Simulation summary

crystal; symmetry; method; mean atomic volume [A^3/atom]; experiment
PtAg3 intermetallic; No. 139; PBEsol; 16.1; -
zirconium niobium ruthenium carbide (ZrNbRuC); No. 187; r²SCAN; 14.6; -
TiNbSi4; C2/m; r²SCAN; 14.6; -
Rh4NiPdZn6; I4/mmm; MACE-MPA-0 (machine-learned potential); 13.7; -
strontium calcium nickel sulfide (Sr7CaNi2S12); No. 155; PBEsol; 22.4; -
Cd5HgTe6; P31m; PET-OMAD-S (machine-learned potential); 34.3; -
Sc3MnNi2; P4/mmm; PBEsol; 15.4; -
scandium indium selenide (Sc2InSe); No. 194; r²SCAN; 22.5; -
aluminum gallium titanium oxide (AlGaTiO5); No. 36; PBEsol; 10.7; -
Hg4CdSe4Te; No. 44; SOGGA11; 33.6; -
KRb3Cu2Au2Cl4Br8; No. 115; MACE-MPA-0+D3(BJ) (machine-learned potential); 29.9; -
strontium cadmium nitride (SrCd2N2); No. 164; N12; 16.4; -
CrRh5 intermetallic; No. 8; PBEsol; 13.1; -
Ba3OsRu2Rh3P6; No. 22; PET-MAD-S 1.6 (machine-learned potential); 20.1; -
Mg4RhAg3 intermetallic; No. 123; r²SCAN+rVV10; 16.9; -
Ti5Ni4Pd2Al intermetallic; No. 44; EAM (force field); 15.0; -
cobalt selenide (CoSe2); No. 12; r²SCAN; 17.1; CoSe2 (Pa-3): volume = 16.76 Å³/atom (diffraction)
Sr4Ir4Ga2SiGe; No. 107; vdW-DF-cx; 22.4; -
CsAuF6; R-3; r²SCAN; 17.8; -
Sr2Bi2O2Te3; No. 12; PBEsol; 27.5; -
Cs2Sr2STe2; C2/m; PBEsol; 44.5; -
NbO-type WN; -; PET-OMat-S (machine-learned potential); 11.7; WN (P-6m2): volume = 10.23 Å³/atom (diffraction)
Rb2TeSe2; No. 36; PET-OMat-S (machine-learned potential); 37.2; -
VW5Mo6; Immm; PET-OMAD-S (machine-learned potential); 15.3; -
SnPtSSe3; No. 8; HSE06+D3; 23.3; -
NbW2S3Te3; Cm; rVV10; 23.5; -
ordered NpAs0.25P0.75; No. 229; r²SCAN; 21.4; -
barium zirconium fluoride (BaZrF6); No. 67; HSE06; 15.1; volume = 15.02 Å³/atom (293 K, diffraction)
Ca2LaYGa4Si4; C2/m; MACE-MPA-0 (machine-learned potential); 21.6; -
Zn3CoTe4O12; No. 2; HSE06; 12.3; -
ScGa2AlN4; Ama2; PBEsol; 11.8; -
magnesium mercury zinc sulfide (Mg2HgZnS4); No. 156; r²SCAN; 22.7; -